Calculated properties

In the lab, HfPd3 (P63/mmc) shows a volume of 15.57 Å³/atom (diffraction).
Task: estimate the r²SCAN result for D024 HfPd3 (P63/mmc).
Answer: volume per atom 15.8 Å³/atom